Computed values

| crystal | space group | functional | computed band gap [eV] | measured |
|---|---|---|---|---|
| Al2CF2 | P-3m1 | DFT-HSE06 | 2.16 | - |
| selenium | P3221 | r2SCAN+D3(BJ) | 1.37 | Se (hexagonal selenium, P3121): band gap = 1.8 eV (quoted experimental value) |
| Hg7Se3Te4 | R3m | HISS | 0.00 | - |
| Ga4InAs4Sb | R3m | HISS | 0.00 | - |